First-principles data

Li1 Mn2 N3 in Cmc21 | r2SCAN | volume per atom 11 Å^3/atom
Ga2 Mn3 Pt1 in P-6m2 | r2SCAN | volume per atom 15 Å^3/atom
Ga2 O3 Si1 in P21 | r2SCAN | volume per atom 15 Å^3/atom
VSn in P-1 | r2SCAN | volume per atom 19 Å^3/atom
Ga4 O3 in Pnnm | r2SCAN | volume per atom 15 Å^3/atom
Al6 Be1 In2 N10 Si1 in P1 | HSE06 | volume per atom 11 Å^3/atom
Cu1 O3 Zr1 in P21/m | r2SCAN | volume per atom 11 Å^3/atom
Ca1 Si2 Sr4 in Pnma | r2SCAN | volume per atom 35 Å^3/atom
Hf1 La2 O4 in I4/mmm | r2SCAN | volume per atom 17 Å^3/atom
LiNbMoB6 in P-6m2 | r2SCAN | volume per atom 9 Å^3/atom
Au1 Ga3 O6 in P2/m | r2SCAN | volume per atom 12 Å^3/atom
Fe2 Ge1 W4 in I4/mmm | r2SCAN | volume per atom 15 Å^3/atom
O5 Sc2 Zn2 in Pc | r2SCAN | volume per atom 12 Å^3/atom
Sr5GeP2 in P21/c | HSE06 | volume per atom 33 Å^3/atom
Al1 Sc1 Se5 Zr1 in P21/m | r2SCAN+rVV10 | volume per atom 26 Å^3/atom
Al2 Fe1 Mn1 in Pmmm | r2SCAN | volume per atom 13 Å^3/atom
Cu8GeSi3O16 in P-4m2 | r2SCAN+U | volume per atom 10 Å^3/atom
Co1 Fe1 Se3 in Pmn21 | r2SCAN+rVV10 | volume per atom 23 Å^3/atom
BaCu2O3 in I41/amd | r2SCAN+U | volume per atom 14 Å^3/atom
Be1 Hf1 Ni1 S4 in Pnma, no spin | r2SCAN+rVV10 | volume per atom 17 Å^3/atom
B4 Mn1 Re1 in P-6m2 | r2SCAN | volume per atom 8 Å^3/atom
Ga2Se2S in Cc | r2SCAN+rVV10 | volume per atom 24 Å^3/atom
V6Sn2C in P-3m1 | PBEsol | volume per atom 14 Å^3/atom
Cu2 S1 in Cmc21 | r2SCAN | volume per atom 16 Å^3/atom; vs measured: Cu2 S1 (P43212): volume = 15.02 Å³/atom (diffraction)
Cu5 F1 O4 in P21/m | r2SCAN+rVV10 | volume per atom 12 Å^3/atom
Gd1 In3 O6 in Ibca | r2SCAN | volume per atom 14 Å^3/atom
In1 N4 Nb1 W1 in P3 | r2SCAN | volume per atom 16 Å^3/atom
Cu1 F6 Sc1 Sr1 in P-1 | r2SCAN | volume per atom 14 Å^3/atom
Co1 Na2 O7 P2 in P-421m | r2SCAN+U+rVV10 | volume per atom 13 Å^3/atom
NiFeVO4 in Imma | r2SCAN+U | volume per atom 10 Å^3/atom
Ca1 Co5 Mn2 in P-3m1 | r2SCAN | volume per atom 16 Å^3/atom
AlMoO3 in P63/mmc | r2SCAN+U | volume per atom 11 Å^3/atom